DFT results

According to PBEsol, at 300 K with vibrations, MnP-type WP has a PBEsol volume at room temperature including vibrational effects of 14.37 Å³/atom. In experiments on WP (Pnma), the volume is 14.39 Å³/atom (diffraction).